DFT results

CuAu-ordered GaAlN2 (P-4m2) (+3% uniaxial strain along [001], other dimensions held) was studied in revTPSS, where its calculated Eg equals 2.4 eV.
Within HSE06@PBE, La2PbHfO6 (R-3) is found to have a calculated Eg of 3.6 eV.
Within PBE+D3(BJ), rutile SnO2 (P42/mnm) is found to have a calculated Eg of 0.8 eV. Measurements on it find a band gap of 3.6 eV (bulk).
trigonal Sr2BaO3 (P-3m1) (uniaxial [0001] strain of -3%, laterally clamped) was studied in HSE06@PBE, where its calculated Eg equals 4.2 eV.
Mg2ZnCl6 (C2/m) was studied in HSE06@PBE, where its calculated Eg equals 6.0 eV.
Within PBE+D3(BJ), trigonal HfSSe (P-3m1) (at a pressure of 8 GPa) is found to have a calculated Eg of 0.0 eV.
Within optB88-vdW, CaLaAlO4 (I4mm) (+3% biaxial strain in the (110) plane) is found to have a calculated Eg of 2.9 eV.
Within HSE06, tetragonal Ge5Si (I-4m2) is found to have a calculated Eg of 1.0 eV.
zinc blende gallium antimonide was studied in LDA (remark: doubtful: the gap is so narrow that the bands may be crossed or inverted), where its calculated Eg equals 0.1 eV. Experimentally, it has a band gap of 0.7 eV (zincblende, 300 K).
trigonal Mo3NbC2N2 (P3m1) was studied in r2SCAN, where its calculated Eg equals 0.0 eV.
trigonal Zn2SSe (P3m1) was studied in SCAN, where its calculated Eg equals 1.9 eV.
Within PBE, an atomically thin sheet of MoSTe (+2% equibiaxial in-plane strain) is found to have a calculated Eg of 0.7 eV.
trigonal MoWN2 (P3m1) (P3m1-type order, 12% pairs of dissimilar atoms) was studied in PBEsol, where its calculated Eg equals 0.0 eV.
double perovskite cesium sodium scandium chloride (Fm-3m) was studied in HSE06, where its calculated Eg equals 5.6 eV.
An atomically thin sheet of magnesium iodide (MgI2) was studied in MS2, where its calculated Eg equals 4.2 eV.
Within r2SCAN, trigonal Sn8Pd3Au5 (P-3m1) (biaxial ε∥ = +1.5%, (0001) plane) is found to have a calculated Eg of 0.0 eV.